Mo2 Nb1 (space group P$\bar{3}$m1, No. 164) was studied in PET-MAD-S 1.6 (machine-learned potential), where its elastic constant C44 equals 83.71 GPa, its Poisson's ratio (Hill average) equals 0.300, its longitudinal speed of sound in a polycrystal equals 5.257 km/s, its transverse speed of sound in a polycrystal equals 2.809 km/s and its elastic Debye temperature equals 367.2 K.
Within PET-OMAD-S (machine-learned potential), Ga1 In1 N2 (space group P$\bar{4}$m2, No. 115) is found to have an elastic constant C44 of 95.09 GPa, a Poisson's ratio (Hill average) of 0.300, a Vickers hardness (empirical estimate) of 10.60 GPa, a longitudinal speed of sound in a polycrystal of 6.097 km/s, a transverse speed of sound in a polycrystal of 3.259 km/s and an elastic Debye temperature of 456.9 K.
B2 HfRu (space group Pm$\bar{3}$m, No. 221) was studied in PBE, where its elastic constant C44 equals 79.47 GPa, its Poisson's ratio (Hill average) equals 0.288, its longitudinal speed of sound in a polycrystal equals 4.915 km/s, its transverse speed of sound in a polycrystal equals 2.681 km/s and its elastic Debye temperature equals 345.7 K.
Within revTPSS, NaCl-type ScBi is found to have an elastic constant C44 of 20.25 GPa, a Poisson's ratio (Hill average) of 0.276, a longitudinal speed of sound in a polycrystal of 3.684 km/s, a transverse speed of sound in a polycrystal of 2.048 km/s and an elastic Debye temperature of 227.3 K.
Within PBEsol, HfCu2In (space group Fm-3m) is found to have an elastic constant C44 of 81.86 GPa, a Poisson's ratio (Hill average) of 0.322, a longitudinal speed of sound in a polycrystal of 4.383 km/s, a transverse speed of sound in a polycrystal of 2.247 km/s and an elastic Debye temperature of 299.2 K.
AlB2-type HfB$_2$ was studied in PET-OMAD-S (machine-learned potential), where its elastic constant C44 equals 221.1 GPa, its Poisson's ratio (Hill average) equals 0.148, its longitudinal speed of sound in a polycrystal equals 6.656 km/s, its transverse speed of sound in a polycrystal equals 4.279 km/s and its elastic Debye temperature equals 654.6 K. In experiments on HfB2 (P6/mmm), the Poisson's ratio is 0.12 (AlB2 type) and the Debye temperature is 499 K (calorimetric, low temperature, acoustic modes only convention, low-temperature heat capacity).
Within r²SCAN, CaCd (space group Pm-3m) (on the lattice of SrCd) is found to have an elastic constant C44 of 18.25 GPa, a Drude plasma energy (mean over directions) of 6.171 eV, a resistivity times mean free path, ρλ (mean over directions) of 11.46 10⁻¹⁶ Ω m², a Poisson's ratio (Hill average) of 0.142, a longitudinal speed of sound in a polycrystal of 2.991 km/s and a transverse speed of sound in a polycrystal of 1.932 km/s.
Within PET-OMAD-S (machine-learned potential), Cd3 Se4 Sn1 (space group P4/mmm, No. 123) is found to have an elastic constant C44 of 20.41 GPa, a Poisson's ratio (Hill average) of 0.312, a longitudinal speed of sound in a polycrystal of 3.815 km/s, a transverse speed of sound in a polycrystal of 1.995 km/s and an elastic Debye temperature of 232.8 K.
Within PBEsol, CsCl-type YTl (space group Pm$\bar{3}$m, No. 221) is found to have an elastic constant C44 of 37.78 GPa and a Poisson's ratio (Hill average) of 0.355.
Within GFN1-xTB (tight binding), C1 Ge3 (space group P$\bar{4}$m2, No. 115) is found to have an elastic constant C44 of 50.25 GPa, a Poisson's ratio (Hill average) of 0.290, a Vickers hardness (empirical estimate) of 7.048 GPa, a longitudinal speed of sound in a polycrystal of 5.498 km/s, a transverse speed of sound in a polycrystal of 2.990 km/s and an elastic Debye temperature of 377.0 K.
Within PBEsol, Si1 Sn1 (space group P$\bar{6}$m2, No. 187) (-1.6% biaxial strain in the (0001) plane) is found to have an elastic constant C44 of 26.96 GPa, an energy relative to the unstrained cell of 6.749 meV/atom, a mean in-plane stress, positive in tension of -2.508 GPa, a Poisson's ratio (Hill average) of 0.279, a longitudinal speed of sound in a polycrystal of 5.001 km/s and a transverse speed of sound in a polycrystal of 2.770 km/s.
Hf2CP (space group P-3m1) was studied in SevenNet-0 (machine-learned potential), where its elastic constant C44 equals 80.83 GPa, its Poisson's ratio (Hill average) equals 0.306, its longitudinal speed of sound in a polycrystal equals 4.917 km/s, its transverse speed of sound in a polycrystal equals 2.600 km/s and its elastic Debye temperature equals 348.8 K.
CdZn2S2Se (space group I-4m2) was studied in PET-OMat-S (machine-learned potential), where its elastic constant C44 equals 35.39 GPa, its Poisson's ratio (Hill average) equals 0.307, its longitudinal speed of sound in a polycrystal equals 4.489 km/s, its transverse speed of sound in a polycrystal equals 2.368 km/s and its elastic Debye temperature equals 276.2 K.
Pd1 Si1 V1 (space group P4/nmm, No. 129) was studied in MACE-MPA-0 (machine-learned potential) (remark: doubtful: the cell is unstable against strain in DFT), where its elastic constant C44 equals 67.23 GPa and its Poisson's ratio (Hill average) equals 0.366.
Within PET-OMAD-S (machine-learned potential), H1 N1 Pb2 (space group R$\bar{3}$m, No. 166) is found to have an elastic constant C44 of 51.38 GPa, a Poisson's ratio (Hill average) of 0.169, a longitudinal speed of sound in a polycrystal of 3.299 km/s, a transverse speed of sound in a polycrystal of 2.083 km/s and an elastic Debye temperature of 264.4 K.
Within PET-OMAD-S (machine-learned potential), Ca1 Ga1 Ge1 H1 (space group P3m1, No. 156) is found to have an elastic constant C44 of 33.55 GPa, a Poisson's ratio (Hill average) of 0.244, a longitudinal speed of sound in a polycrystal of 4.680 km/s, a transverse speed of sound in a polycrystal of 2.723 km/s and an elastic Debye temperature of 350.3 K.
Within PET-OMAD-S (machine-learned potential), CaAl2Si2-type BaCd2As2 (space group P-3m1) is found to have an elastic constant C44 of 23.51 GPa, a Poisson's ratio (Hill average) of 0.267, a longitudinal speed of sound in a polycrystal of 3.585 km/s, a transverse speed of sound in a polycrystal of 2.023 km/s and an elastic Debye temperature of 224.0 K.
Mo2 Nb1 W1 (space group Fm$\bar{3}$m, No. 225) was studied in r²SCAN, where its elastic constant C44 equals 95.12 GPa, its Drude plasma energy (mean over directions) equals 7.590 eV, its resistivity times mean free path, ρλ (mean over directions) equals 7.504 10⁻¹⁶ Ω m², its Poisson's ratio (Hill average) equals 0.305, its longitudinal speed of sound in a polycrystal equals 5.896 km/s and its transverse speed of sound in a polycrystal equals 3.125 km/s.
N1 Ti2 Y1 (space group P6$_3$/mmc, No. 194) was studied in PET-OMat-S (machine-learned potential), where its elastic constant C44 equals 19.79 GPa, its Poisson's ratio (Hill average) equals 0.330, its longitudinal speed of sound in a polycrystal equals 5.088 km/s, its transverse speed of sound in a polycrystal equals 2.562 km/s and its elastic Debye temperature equals 334.5 K.
Within PET-OMAD-S (machine-learned potential), tetragonal YPO$_4$ is found to have an elastic constant C44 of 72.22 GPa, a Poisson's ratio (Hill average) of 0.301, a longitudinal speed of sound in a polycrystal of 7.330 km/s, a transverse speed of sound in a polycrystal of 3.908 km/s and an elastic Debye temperature of 569.6 K.
Within PET-OMAD-S (machine-learned potential), C1 Hf1 Mo1 (space group P3m1, No. 156) is found to have an elastic constant C44 of 52.26 GPa, a Poisson's ratio (Hill average) of 0.333, a longitudinal speed of sound in a polycrystal of 5.157 km/s, a transverse speed of sound in a polycrystal of 2.579 km/s and an elastic Debye temperature of 359.3 K.
Within SevenNet-l3i5 (machine-learned potential), Al5 Ni1 (space group P4/mmm, No. 123) is found to have an elastic constant C44 of 19.70 GPa, a Poisson's ratio (Hill average) of 0.377, a longitudinal speed of sound in a polycrystal of 6.274 km/s, a transverse speed of sound in a polycrystal of 2.785 km/s and an elastic Debye temperature of 381.4 K.
La1 Zn1 (space group Pm$\bar{3}$m, No. 221) was studied in PBEsol, where its elastic constant C44 equals 39.67 GPa, its Poisson's ratio (Hill average) equals 0.283, its longitudinal speed of sound in a polycrystal equals 3.635 km/s, its transverse speed of sound in a polycrystal equals 2.000 km/s and its elastic Debye temperature equals 226.7 K.
AlB2-type MgB2 (space group P6/mmm) was studied in PET-OMAD-S (machine-learned potential), where its elastic constant C44 equals 67.89 GPa, its Poisson's ratio (Hill average) equals 0.185, its longitudinal speed of sound in a polycrystal equals 10.84 km/s, its transverse speed of sound in a polycrystal equals 6.740 km/s and its elastic Debye temperature equals 1045 K. Experimentally, it has a Poisson's ratio of 0.181 (ceramic, resonant ultrasound spectroscopy) and a Debye temperature of 1050 K (calorimetric, specific heat).
Hf1 N4 Ti1 Zr2 (space group P4/mmm, No. 123) was studied in PET-OMat-S (machine-learned potential), where its elastic constant C44 equals 105.8 GPa, its Poisson's ratio (Hill average) equals 0.269, its longitudinal speed of sound in a polycrystal equals 7.095 km/s, its transverse speed of sound in a polycrystal equals 3.987 km/s and its elastic Debye temperature equals 585.4 K.
GaInBP3 (space group P3m1) was studied in PET-OMAD-S (machine-learned potential), where its elastic constant C44 equals 24.08 GPa, its Poisson's ratio (Hill average) equals 0.319, its Vickers hardness (empirical estimate) equals 5.294 GPa, its longitudinal speed of sound in a polycrystal equals 5.554 km/s, its transverse speed of sound in a polycrystal equals 2.865 km/s and its elastic Debye temperature equals 360.0 K.
AuCu3-type Pd$_3$Lu was studied in PBEsol, where its elastic constant C44 equals 89.42 GPa, its Poisson's ratio (Hill average) equals 0.313, its longitudinal speed of sound in a polycrystal equals 4.426 km/s, its transverse speed of sound in a polycrystal equals 2.310 km/s and its elastic Debye temperature equals 303.9 K.
rock-salt BaO was studied in PBEsol, where its elastic constant C44 equals 34.16 GPa, its Poisson's ratio (Hill average) equals 0.292, its longitudinal speed of sound in a polycrystal equals 4.563 km/s, its transverse speed of sound in a polycrystal equals 2.472 km/s and its elastic Debye temperature equals 299.2 K. When it is measured, the C44 is 35.5 GPa (single crystal, 293 K, ultrasonic), the Poisson's ratio is 0.287 (rock salt, 296 K, adiabatic, Hill average of single-crystal constants, ultrasonic pulse), the longitudinal speed of sound is 4.528 km/s (rock salt, 296 K, adiabatic, Hill average of single-crystal constants, ultrasonic pulse), the transverse speed of sound is 2.436 km/s (rock salt, single crystal, 298 K, Hill average from single-crystal constants, ultrasonic pulse) and the Debye temperature is 291 K (NaCl type, from elastic constants).
Within PET-MAD-S 1.6 (machine-learned potential), Al1 Ga1 N3 Sc1 (space group P3m1, No. 156) is found to have an elastic constant C44 of 124.1 GPa, a Poisson's ratio (Hill average) of 0.241, a longitudinal speed of sound in a polycrystal of 9.078 km/s, a transverse speed of sound in a polycrystal of 5.301 km/s and an elastic Debye temperature of 822.9 K.
Within PBEsol, Mg1 O1 (at 3 GPa) is found to have an elastic constant C44 of 147.1 GPa, a Poisson's ratio (Hill average) of 0.192, a longitudinal speed of sound in a polycrystal of 9.747 km/s, a transverse speed of sound in a polycrystal of 6.021 km/s and an elastic Debye temperature of 943.6 K. Experimentally, Mg1 O1 (cubic, Fm-3m) at ambient pressure has a Poisson's ratio of 0.18. Experimentally, Mg1 O1 (periclase, Fm-3m) at ambient pressure has a Debye temperature of 936 K (298 K, from elastic constants, from room-temperature elastic moduli). Experimentally, Mg1 O1 (rock salt, Fm-3m) at ambient pressure has a longitudinal speed of sound of 9.707 km/s (300 K, Hill average from single-crystal constants, ultrasonic pulse) and a transverse speed of sound of 6.051 km/s (298 K, Hill average of single-crystal elastic constants, ultrasonic pulse). Experimentally, Mg1 O1 (rocksalt (cubic periclase), Fm-3m) at ambient pressure has a C44 of 155 GPa (single crystal, 300 K, Brillouin light scattering).
Within PET-OMat-S (machine-learned potential), C1 Hf1 Ti1 (space group R3m, No. 160) is found to have an elastic constant C44 of 39.51 GPa, a Poisson's ratio (Hill average) of 0.296, a longitudinal speed of sound in a polycrystal of 4.968 km/s, a transverse speed of sound in a polycrystal of 2.675 km/s and an elastic Debye temperature of 361.7 K.
Within PET-OMAD-S (machine-learned potential), Al2 In1 N4 Sc1 (space group R$\bar{3}$m, No. 166) is found to have an elastic constant C44 of 122.1 GPa, a Poisson's ratio (Hill average) of 0.231, a longitudinal speed of sound in a polycrystal of 8.493 km/s, a transverse speed of sound in a polycrystal of 5.023 km/s and an elastic Debye temperature of 767.5 K.